Computed values

Formula & Space group & Case & Method & Remark & Result & measured \\
\hline
LuScTe$_2$BrCl & Pmm2 & (001) biaxial strain, ε = +1.5% & PET-OMAD-S+D3(BJ) (machine-learned potential) & - & strain energy 3.808 meV per atom; average in-plane stress (tensile positive) 1.384 GPa & - \\
Ti2PtAuIn2 & P-6m2 & - & r2SCAN & - & electron-phonon resistivity at 300 K 37.0 micro-ohm cm & - \\
Ta$_3$Al & Cmcm & - & r2SCAN & - & calculated band gap E$_g$ 0.00 eV & Ta3Al (phase not stated): band gap = 0 eV (metallic, no gap) \\
Mn$_3$Pt & Pm$\bar{3}$m & (110) biaxial strain, ε = +3% & MVS & - & calculated band gap E$_g$ 0.00 eV & unstrained Mn3Pt (cubic L1_2, Pm-3m): band gap = 0 eV (metallic, no gap) \\
FeSi & Pm-3m & - & HSE06 & doubtful & density of states N(E) averaged over approximately E$_F$ ± 0.2 eV 0.040 states/eV per atom & - \\
MoPt$_2$Ag & P4/mmm & - & MACE-MPA-0 (machine-learned potential) & - & formation energy -0.22 eV per atom & - \\
CsBe$_4$P$_3$ & P4/mmm & ε = +2% along [100], all other strain components zero & HSE06 & - & calculated band gap E$_g$ 1.43 eV & - \\
Ag$_2$ZnSiS$_2$Te$_2$ & C2 & - & vdW-DF-C09 & doubtful & orientationally averaged effective hole mass (harmonic average) 0.871 m0 & - \\
NbIrCo$_2$ & P4/mmm & (110) biaxial strain, ε = +1.6% & r²SCAN+rVV10 & - & calculated band gap E$_g$ 0.00 eV & - \\
MgCu$_2$SnSe$_4$ & I$\bar{4}$ & - & SevenNet-0 (machine-learned potential) & - & minimum optical phonon frequency ω$_{min}$ at the Γ point (imaginary modes negative) 47.25 1/cm & - \\
TiIn$_6$ & Fm$\bar{3}$m & - & rMS-RPBEl & - & density of states N(E) averaged over approximately E$_F$ ± 0.2 eV 0.624 states/eV per atom & - \\
MgYAu$_2$Cd$_2$ & P$\bar{3}$m1 & +1.5% equibiaxial strain in (0001), other strain components zero & PBEsol & without LO-TO splitting & highest-frequency Γ mode without LO–TO splitting 234 1/cm & - \\
Hf$_2$CB & I4$_1$/amd & - & LDA & - & formation energy -0.73 eV per atom & - \\
AgCuAl$_4$ & P3m1 & - & EAM (force field) & - & stiffness matrix element C44 30.05 GPa; polycrystalline Poisson's ratio ν (Hill average) 0.348; polycrystalline P-wave velocity 5.345 km s⁻¹; polycrystalline transverse sound velocity 2.583 km s⁻¹; Debye temperature (elastic) 343.2 K & - \\
LaCd$_3$Al$_2$ & P6/mmm & - & LDA & - & density of states N(E) averaged over approximately E$_F$ ± 0.2 eV 0.526 states/eV per atom & - \\
BaLaCuSe$_4$ & I4mm & - & HSE06 & - & minimum optical phonon frequency ω$_{min}$ at the Γ point (imaginary modes negative) 56.21 1/cm & - \\
SrSiO$_3$ & P2$_1$2$_1$2$_1$ & - & r2SCAN & - & CBM effective mass 0.44 m0 & - \\
Na3LuBrCl5 & P1 & - & r2SCAN & doubtful & CBM effective mass 0.44 m0 & - \\
ScAl5N6 & P31m & - & PBEsol & - & formation energy -1.49 eV per atom & - \\
K$_2$SrSiO$_4$ & I$\bar{4}$2m & - & SOGGA11 & - & V/N 20.0 A^3/atom & - \\
α-PtO$_2$ & P$\bar{3}$m1 & - & HSE06+D3 & - & V/N 11.7 A^3/atom & - \\
RbHI$_2$ & I4/mcm & - & PBEsol & - & stiffness matrix element C33 11.58 GPa; stiffness matrix element C44 4.14 GPa; polycrystalline Poisson's ratio ν (Hill average) 0.277; polycrystalline P-wave velocity 2.077 km s⁻¹; polycrystalline transverse sound velocity 1.153 km s⁻¹; Debye temperature (elastic) 115.2 K & - \\
Lu$_3$CuO$_6$ & P$\bar{1}$ & uniaxial [100] strain of +2% & HSE06 & - & minimum optical phonon frequency ω$_{min}$ at the Γ point (imaginary modes negative) 81.19 1/cm & - \\
KRbTl2O2 & Cm & - & r2SCAN & without LO-TO splitting & highest-frequency Γ mode without LO–TO splitting 371 1/cm & - \\
AlVO$_4$ & F$\bar{4}$3m & - & MS2 & doubtful: it includes the strain energy of another functional's geometry & formation energy -2.57 eV per atom & - \\
Hf$_2$V$_2$CN$_3$ & Cmmm & - & HSE06 & - & minimum optical phonon frequency ω$_{min}$ at the Γ point (imaginary modes negative) 134.4 1/cm & - \\
Rb$_2$TaNbO$_6$ & R3m & - & PBEsol & - & stiffness matrix element C33 244.4 GPa; stiffness matrix element C44 31.52 GPa; polycrystalline Poisson's ratio ν (Hill average) 0.363; polycrystalline P-wave velocity 5.059 km s⁻¹; polycrystalline transverse sound velocity 2.343 km s⁻¹; Debye temperature (elastic) 332.0 K & - \\
GeO2 & Ama2 & - & r2SCAN & doubtful: two programs disagree under PBEsol & average linear CTE at 300 K 4.546 10⁻⁶/K & GeO2 (amorphous, fused GeO2): linear thermal expansion coefficient = 7.6 10⁻⁶/K \\
CaScSe$_2$ & R$\bar{3}$m & - & HSE06 & doubtful: it includes the strain energy of another functional's geometry & formation energy -1.94 eV per atom & - \\
Sr2BaPbTe4 & P2/m & - & PBEsol & - & formation energy -1.39 eV per atom & - \\
Lu10CuAu & I4/mmm & - & PET-OMat-S (machine-learned potential) & without LO-TO splitting & highest-frequency Γ mode without LO–TO splitting 105 1/cm & - \\
CaZn$_2$WO$_6$ & R3 & - & PBEsol & doubtful & CBM effective mass 1.48 m0 & - \\